Calculated properties

PBEsol+DMFT run on TiTaSe4 in C2/m, no. 12 finished: largest lasting moment of a d shell in the paramagnet = 0.157 μB, largest instantaneous moment of a d shell = 1.512 μB, mass enhancement of the quasiparticles = 1.091
BLYP run on Mg6GeO8 in Fm-3m, no. 225, +0.8% biaxial strain in the (001) plane (remark: doubtful) finished: hole mass (harmonic mean over directions) = 1.251 m_e
MACE-MPA-0 (machine-learned potential) run on WPdSi in Pnma, no. 62 (remark: doubtful: it relaxed to a cell whose proportions differ from the given one's by over 8%) finished: energy of formation = -0.3 eV/atom
LDA run on ZrS3 in Cmcm, no. 63, +1.5% uniaxial strain along [001], other dimensions held finished: hole mass (harmonic mean over directions) = 2.428 m_e; vs observed: unstrained ZrS3 (P21/m): hole mass = 0.49 m_e (along a, nano-ARPES)
MACE-MPA-0 (machine-learned potential) run on Mo4AgGeC2 in P-6m2, no. 187 finished: energy of formation = 0.0 eV/atom
HSE06 run on Zn4Cu3 in I4/mmm, no. 139 (remark: doubtful: it relaxed to a cell whose proportions differ from the given one's by over 8%) finished: volume = 13 Å³/atom
r2SCAN run on BaSrZr2O6 in R3m, no. 160 (remark: doubtful) finished: hole mass (harmonic mean over directions) = 1.285 m_e
revTPSS run on Na3TeF in Pm-3m, no. 221, +1.5% biaxial strain in the (001) plane, other dimensions held finished: hole mass (harmonic mean over directions) = 0.803 m_e, energy relative to the unstrained cell = 0.442 meV/atom, mean in-plane stress, positive in tension = 1.075 GPa
r2SCAN run on ZnSnO3 in P4/mbm finished: volume = 12 Å³/atom
LDA run on IrNi7 in Fm-3m finished: density of states within about 0.2 eV of the Fermi level = 1.838 states/eV per atom, spin polarisation near the Fermi level = -46.69 %, largest spin moment on one atom = 0.770 μB
PBEsol run on Al3PAs2 in I-4m2, no. 119 (remark: doubtful) finished: mean electron mass = 0.32 m_e
r2SCAN run on GeSb in Pmna, no. 53, on the lattice of SnSb finished: mean distance to the nearest neighbour = 2.778 Å, mean distance from the Ge site to its 6 nearest neighbours = 2.897 Å